Simulation summary

Calculations on B4 MgO (+2% (101̄0) biaxial strain) with PET-OMAD-S (machine-learned potential) (remark: without LO-TO splitting) yield a maximum zone-center phonon frequency (no LO-TO splitting) of 512 cm⁻¹. Measurements on unstrained MgO (rocksalt, Fm-3m) find a highest zone-centre phonon of 396.5 cm⁻¹ (single crystal, 295 K, infrared reflectance).
Calculations on BaSnO2Te in P4/mmm with MACE-MPA-0 (machine-learned potential) (remark: without LO-TO splitting) yield a maximum zone-center phonon frequency (no LO-TO splitting) of 218 cm⁻¹.
Calculations on hexagonal-diamond Ge with DFT (PBEsol) (remark: without LO-TO splitting) yield a maximum zone-center phonon frequency (no LO-TO splitting) of 289 cm⁻¹. Experiment gives it a highest zone-centre phonon of 299 cm⁻¹ (4-layer polytype, powder, Raman).
Calculations on a two-dimensional (2D) nanosheet of WSe₂ (strained -0.5% along both in-plane axes) with Stillinger-Weber (force field) (remark: without LO-TO splitting) yield a maximum zone-center phonon frequency (no LO-TO splitting) of 363 cm⁻¹.
Calculations on reidite (ZrSiO4) in I41/a with DFT (PBEsol) (remark: without LO-TO splitting) yield a maximum zone-center phonon frequency (no LO-TO splitting) of 875 cm⁻¹. As measured, it has a highest zone-centre phonon of 887 cm⁻¹ (298 K, Raman).
Calculations on Cs₂HfI₆ in Fm3̄m ((110) plane strained biaxially by +3%, remaining dimensions unchanged) with PET-OMAD-S (machine-learned potential) (remark: without LO-TO splitting) yield a maximum zone-center phonon frequency (no LO-TO splitting) of 149 cm⁻¹.
With MACE-MPA-0 (machine-learned potential), we obtain for LaBi2 in Cmmm (remark: without LO-TO splitting) a maximum zone-center phonon frequency (no LO-TO splitting) of 105 cm⁻¹.
With revPBE+D3(BJ), we obtain for hcp Ag in P6₃/mmc ((0001) plane strained biaxially by -3%, remaining dimensions unchanged) (remark: without LO-TO splitting) a maximum zone-center phonon frequency (no LO-TO splitting) of 216 cm⁻¹.